[LAK] CdZnO2 [P3m1]: calculated band gap = 0.56 eV
[MACE-MPA-0+D3(BJ) (machine-learned potential)] trigonal ScIn₂YN₄ [P3m1], -3% biaxial strain parallel to (112̄0): energy relative to the unstrained cell = 10.55 meV/atom, mean in-plane stress, positive in tension = -3.321 GPa
[PBE] rhombohedral ScGaO₃ [R3c]: lattice constant a = 5.216 Å, lattice constant c = 13.93 Å, density = 4.936 g/cm³, mean distance to the nearest neighbour = 1.975 Å, shortest distance from Sc to its first shell of neighbours = 2.076 Å, longest distance from Sc to its first shell of neighbours = 2.179 Å
[PBE] trigonal PbSi₂CGe₂ [P3m1]: density of states within about 0.4 eV of the Fermi level = 0.220 states/eV per atom
[PET-OMAD-S+D3(BJ) (machine-learned potential)] SnPtS4 [P2/m]: volume = 18.5 Å³ per atom
[SevenNet-l3i5 (machine-learned potential)] alpha-LiAlO2 [R-3m], +2.4% biaxial strain in the (0001) plane: volume = 8.6 Å³ per atom [experimental value: unstrained LiAlO2 (P41212): volume = 10.43 Å³/atom (345 K, diffraction)]
[GW (G0W0@PBE)] orthorhombic RuSe₂ [Pnnm]: calculated smallest direct gap = 1.046 eV
[PBE+D3(BJ)] trigonal In₂SeS [P3m1], at a pressure of 1.5 GPa: calculated smallest direct gap = 0.540 eV
[LDA] tetragonal ScCrGa₂ [P4/mmm] (remark: not the ground state): volume = 15.1 Å³ per atom
[PBEsol] orthorhombic Li₂Cu₂NCl [Immm], +0.5% biaxial strain parallel to (010): lattice constant a = 4.005 Å, lattice constant b = 8.332 Å, lattice constant c = 11.48 Å, density = 3.302 g/cm³, mean distance to the nearest neighbour = 1.935 Å, shortest distance from Li to its first shell of neighbours = 1.993 Å
[PBEsol] monoclinic Ga₄SeS₃ [Pm]: transverse speed of sound in a polycrystal = 1.729 km/s, elastic Debye temperature = 202.0 K
[PBEsol] monoclinic BiS₂ [C2/m]: lattice constant a = 15.76 Å, lattice constant b = 3.993 Å, lattice constant c = 11.21 Å, density = 6.526 g/cm³, mean distance to the nearest neighbour = 2.454 Å, β of the conventional cell = 128.0 °